Computed values

In the lab, undoped Ga2Se3 (β, Cc) shows a band gap of 1.98 eV (300 K, electrical). HSE06 gives Mo substituting for Ga (site 1 of 2) in beta-Ga2Se3 [Cc] (1 in 12) a computed widest gap in the density of states around E_F of 1.196 eV, a computed occupied-unoccupied gap of 1.196 eV, a net spin magnetisation per cell of 1 μB and a largest single-site spin moment (m_max) of 0.701 μB.

PET-OMat-S (machine-learned potential) gives BaAl2Sn2 [I4/mmm] a lowest zone-centre optic mode frequency (negative when imaginary) of 39.83 cm⁻¹.

r2SCAN+D4 gives the neutral H interstitial in Cd2Zn5S7 [R3m] (42-atom cell) (remark: doubtful: the moment doesn't fit the electron count, so bands are partly filled on this k-mesh) a net spin magnetisation per cell of 0.875 μB and a largest single-site spin moment (m_max) of 0.161 μB.

LDA gives Fe substituting for Zn (next to 1 Se and 3 Te) in ordered Mg0.25Zn0.75Se0.5Te0.5 [P3m1] (1 in 12) a net spin magnetisation per cell of 4.079 μB and a largest single-site spin moment (m_max) of 3.445 μB.

rev-vdW-DF2 gives Ca substituting for Hf (15-fold site) in Hf5Si3 [P6_3/mcm] (1 in 20) (remark: doubtful: it includes the strain energy of another functional's geometry) a substitution energy of 1.26 eV.

r2SCAN predicts that a (010)-oriented surface of NiBi3 [Pnma] (6.1 Å film) has an E_vac − E_F of 4.01 eV.

HISS predicts that LaRhNiGa2 [P4/nmm] has a computed energy band gap of 0.00 eV.

r2SCAN gives Cr [Im-3m] a density of states N(E) averaged over approximately E_F ± 0.2 eV of 0.605 states/eV per atom and an average band velocity magnitude at E_F of 5.631 10⁵ m/s.

PBEsol predicts that Ba2SbSnP [P2_1/m] (remark: doubtful: it relaxed to a cell whose proportions differ from the given one's by over 8%) has a ΔE_f of -0.83 eV/atom.

optB86b-vdW gives the neutral Sc vacancy in ScRu2P2 [I4/mmm] (25-atom cell) a density of states N(E) averaged over approximately E_F ± 0.4 eV of 0.412 states/eV per atom.

r2SCAN gives cotunnite-type ZrO2 [Pnma] a median optical excitation energy of 8.369 eV.

PBEsol predicts that Au6Sn3Bi [Cmc2_1] has a V/N of 22.3 Å3/atom.

PBEsol gives MgHgZn2Se3S [Cm] a bulk modulus B of 58 GPa.

r2SCAN predicts that a neutral Y vacancy (site 2 of 5) in LaY14Zr [P4/mmm] (32-atom cell) has an average outward relaxation of the first-neighbor shell around the defect of 0.027 angstrom and a maximum host-atom displacement of 0.073 angstrom.

vdW-DF3-opt1 gives Hf substituting for Nb (site 1 of 2) in ZrNb2WN4 [P3m1] (1 in 8) a density of states N(E) averaged over approximately E_F ± 0.4 eV of 0.317 states/eV per atom.

PBEsol predicts that Ca substituting for Sr in SrPd4Ag [F-43m] (1 in 4) has a density of states N(E) averaged over approximately E_F ± 0.4 eV of 0.597 states/eV per atom.

WC gives a neutral Ga-on-As antisite defect in chalcopyrite Ga0.5Al0.5As (40-atom cell) (remark: doubtful: the moment doesn't fit the electron count, so bands are partly filled on this k-mesh) a net spin magnetisation per cell of 0.763 μB and a largest single-site spin moment (m_max) of 0.079 μB.

r2SCAN gives ScIn3Cr2O12 [Amm2] a computed energy band gap of 2.04 eV.

SevenNet-l3i5+D3(BJ) (machine-learned potential) predicts that ordered Rb0.8K0.2F [I4/mmm] (remark: without LO-TO splitting) has a maximum zone-center phonon frequency (no LO-TO splitting) of 253 cm⁻¹.

As measured, SrSn4 (Cmcm) has a band gap of 0 eV (a metal, no gap). r2SCAN+SOC gives SrSn4 [Cmcm] a computed energy band gap of 0.00 eV.

HSEsol predicts that a (100)-oriented surface of Mn4FeNi5 [C2/m] (11.5 Å film) has a density of states N(E) averaged over approximately E_F ± 0.2 eV of 0.152 states/eV per atom, a spin polarization near E_F of 76.60 % and a largest single-site spin moment (m_max) of 4.210 μB.

rVV10 gives a neutral W interstitial in NbW3S6Se2 [P-6m2] (36-atom cell) a density of states N(E) averaged over approximately E_F ± 0.4 eV of 0.241 states/eV per atom.

r2SCAN predicts that LaNiGe2 [Cmcm] has a lattice parameter a of 4.323 angstrom, a b of 16.88 angstrom, a length of lattice vector c of 4.236 angstrom, a density ρ of 7.367 g/cc, a mean nearest-neighbor separation of 2.576 angstrom and a shortest interatomic distance of 2.358 angstrom.

BEEF-vdW predicts that a neutral Zn interstitial in SrPd2Zn [C2/m] (36-atom cell) has a density of states N(E) averaged over approximately E_F ± 0.4 eV of 0.339 states/eV per atom.

TASK gives a (100) film of Al2BP3 (about 7 Å thick (on the ordered crystal's own axes), with Sb for the outermost P) a computed smallest valence-to-conduction band gap at the same k-point of 0.619 eV.

PBEsol gives ordered Al0.5Ga0.5PTe2Se2 [P1] a computed energy band gap of 0.37 eV.

optPBE-vdW gives the neutral He interstitial in PuCl3 [P6_3/m] (24-atom cell, Pu-rich) (remark: doubtful: it includes the strain energy of another functional's geometry) an E_f of 0.10 eV.

LDA predicts that K3ScH6 [C2/m] has a computed energy band gap of 2.57 eV.

HISS predicts that a (010)-oriented surface of Ba3NF3 [P2_1/m] (8.0 Å film) has a computed smallest valence-to-conduction band gap at the same k-point of 1.712 eV.

PBEsol gives a (010)-oriented surface of YTaN2 [Pnma] (6.4 Å film) a surface formation energy of 2.25 J/m2.

When ZnTe (F-43m) is measured, the electron affinity is 3.5 eV (approximate value). PBEsol gives a (10-10)-oriented surface of ZnTe [P6_3mc] (3.7 Å film) an EA of 3.48 eV.

HSE06 gives the neutral In vacancy (site 2 of 2) in Sc2In3GaN6 [C2/m] (36-atom cell) a net spin magnetisation per cell of 3 μB and a largest single-site spin moment (m_max) of 0.318 μB.